crystal	space group	case	method	remark	computed direct band gap [eV]	experiment
Zn₃InAlO₆	R3m	[0001] axis strained by +2%, remaining dimensions unchanged	PBEsol+U	-	1.687	-
Ge₂Sc₂Te₅	P3̄m1	-	r2SCAN+rVV10	-	0.770	-
half-Heusler TiCoSb	-	-3% (111) biaxial strain, out-of-plane dimension fixed	GW (G0W0 from PBEsol)	-	2.241	-
Ru2GeSi	P21	-2.25% uniaxial strain along [010]	HSE06@PBE	doubtful: the gap is so narrow that the bands may be crossed or inverted	0.251	unstrained RuSi0.5Ge0.5 (alloy, P213): band gap = 0.2 eV (electrical transport)